r²SCAN predicts that the (101) surface of Sm2AlS [Cmcm] has a work function of 3.16 eV.
Meep, on r2SCAN predicts that Hf$_2$Ni$_2$Si$_3$ [C2/m] has a contrast of the mask's dense lines of 94.0 % and a mask's difference in best focus between two pitches of 7.0 nm.
r²SCAN predicts that ZrAuIn [F-43m] has an electron-phonon coupling λ with 0.1 electrons per atom in r2SCAN of 0.18, a logarithmic mean energy of the phonons that couple with 0.1 electrons per atom in r2SCAN of 14.7 meV, a superconducting temperature by anisotropic theory with 0.1 electrons per atom in r2SCAN of 0.0 K and a superconducting temperature with 0.1 electrons per atom in r2SCAN of 0.0 K.
PBE0 gives PoO2 [Fm-3m] a calculated band gap of 3.29 eV.
r2SCAN+rVV10 predicts that the (110) facet of LuWN$_2$ [Pnma] has a work function of 3.63 eV.
the Boltzmann equation for a metal (on r2SCAN's electron-phonon coupling, with PBEsol's spin-orbit correction) predicts that Hf$_3$C$_2$N [P$\bar{3}$m1] has a mean free path of electrons at 300 K in r2SCAN, with any correction for spin-orbit coupling of 16.0 nm, a phonon-limited resistivity at 300 K of 10.42 μΩ cm, a resistivity at 300 K of a square wire 8 nm wide in r2SCAN, with any correction for spin-orbit coupling of 26.0 μΩ cm, a Drude lifetime of the electrons at 300 K in r2SCAN, with any correction for spin-orbit coupling of 15.8 fs, a ratio of the highest to the lowest resistivity by direction in r2SCAN, with any correction for spin-orbit coupling of 1.76 and a phonon-limited resistivity at 300 K along the best direction in r2SCAN, with any correction for spin-orbit coupling of 8.92 μΩ cm.
r²SCAN predicts that the (102) facet of Sc$_5$MgIn$_2$ [Amm2] has a surface energy of 1.30 J/m2.
Boltzmann equation in r2SCAN gives CdRh$_2$S$_4$ [Fd$\bar{3}$m] a share of the lattice thermal conductivity that is tunnelling between modes at 300 K by the Boltzmann equation in r2SCAN of 1.00 %, a ratio of the best direction's lattice thermal conductivity to the worst's at 300 K by the Boltzmann equation in r2SCAN of 1.00, a lattice thermal conductivity in its worst direction at 300 K by the Boltzmann equation in r2SCAN of 17.61 W/(m K), a mean width of the phonons, as a share of their frequency, at 300 K by the Boltzmann equation in r2SCAN of 0.40 % and a mean lattice thermal conductivity in r2SCAN at 300 K of 17.6 W/(m K).
r²SCAN predicts that Ir$_3$Ge$_2$ [Cmcm] has a net magnetic moment of 0.00 μB/atom.
r²SCAN gives the (101) facet of URuSi [Pnma] a work function of 2.58 eV.
r2SCAN+U predicts that NiGeTeO6 [P312] has a density of 6.18 g/cm³ and an energy above competing phases of 19 meV/atom.
r2SCAN+rVV10 gives BaPd$_2$S$_4$ [P2$_1$/m] a density of 5.16 g/cm³, an energy above competing phases of -19 meV/atom and a cohesive energy of 4.36 eV/atom.
r²SCAN gives Sr$_2$Sc$_2$Sn$_2$O [I4/mmm] a volume of 25.3 Å³/atom.
isotropic Eliashberg theory in r2SCAN predicts that Ti3C2N [P-3m1] has a superconducting temperature by isotropic Eliashberg theory in r2SCAN of 0.0 K.
r²SCAN gives Li$_3$YMg$_4$ [Im$\bar{3}$m] a formation energy of 0.07 eV/atom.
r2SCAN+rVV10 predicts that Zr3GeO8 [I-42m] has a volume of 10.9 Å³/atom. In experiments on it, the volume is 10.91 Å³/atom (diffraction).
r²SCAN predicts that Cu$_2$CdSiSeS$_3$ [Pmn2$_1$] has a bulk modulus of 77 GPa.
r²SCAN predicts that LaAu$_8$Bi$_3$ [R3m] has a formation energy of -0.24 eV/atom.
OFR2 predicts that PaPb$_3$ [Pm$\bar{3}$m] has a net magnetic moment of 0.00 μB/atom.
r²SCAN gives the (301) facet of Sr$_3$SiO$_5$ (strontium oxyorthosilicate) [I4/mcm] (remark: may be polar) a surface energy of 1.17 J/m2.
r2SCAN+rVV10 gives Fe7Co [Im-3m] a largest atomic moment of 2.81 μB, a magnetisation of 2.56 T, a size of the spin polarisation at Fermi level of 65 % and a lead of parallel spins over the best other order of 181 meV per magnetic atom.
r²SCAN gives MoMn$_3$B$_4$ [Pmm2] a volume of 9.0 Å³/atom.
r²SCAN predicts that the (101) facet of ScHf$_2$Sb [I$\bar{4}$] has a surface energy of 1.55 J/m2.
r2SCAN's bands fitted to HSE06's (with spin-orbit coupling) gives Cu$_2$MgSiSe$_4$ [I$\bar{4}$2m] a band gap of the bands used, in HSE06 with spin-orbit coupling of 1.96 eV.
Ziman's formula (on r2SCAN's electron-phonon coupling, with PBEsol's spin-orbit correction) gives Ta$_2$Si (ditantalum silicide) [I4/mcm] a rise of the phonon-limited resistivity with temperature at 300 K in r2SCAN, with any correction for spin-orbit coupling of 0.363 % per K.
strained cells' stresses (r2SCAN) gives half-Heusler TaFeSb [F$\bar{4}$3m] a longitudinal modulus, as AMSET was given it of 322 GPa.
r2SCAN+rVV10 gives the (112) facet of MgCrO$_4$ (magnesium chromate(VI)) [Cmcm] (spin polarisation off) a surface energy of 0.70 J/m2.
r2SCAN+rVV10 predicts that the (0001) facet of Bi$_4$In$_2$Se$_9$ [P$\bar{3}$c1] has a surface energy of 0.29 J/m2.
r²SCAN predicts that the (10$\bar{1}$1) facet of LaMnSbO$_6$ [P312] has a surface energy of 1.11 J/m2.
PBEsol, from the optical spectrum predicts that ZrRhCu [Cmcm] (wavelength: 633, thickness: 10) has a plasma energy of the free electrons of 3.97 eV.
HSE06 predicts that HfTeO5 [C2/c] has a volume of 12.4 Å³/atom.
r²SCAN predicts that Sr$_5$P$_8$ [C2/m] has a lattice thermal conductivity along a at 600 K by the Boltzmann equation in r2SCAN of 1.22 W/(m K), a lattice thermal conductivity along b at 600 K by the Boltzmann equation in r2SCAN of 1.15 W/(m K), a lattice thermal conductivity along c at 600 K by the Boltzmann equation in r2SCAN of 1.23 W/(m K), a free path beyond which half of the heat is carried at 600 K by the Boltzmann equation in r2SCAN of 9.4 nm, a mean lattice thermal conductivity with one isotope of each element at 600 K by the Boltzmann equation in r2SCAN of 1.20 W/(m K) and a share of the heat-carrying phonons' scattering that is by four-phonon collisions at 600 K by the Boltzmann equation in r2SCAN of 16.1 %.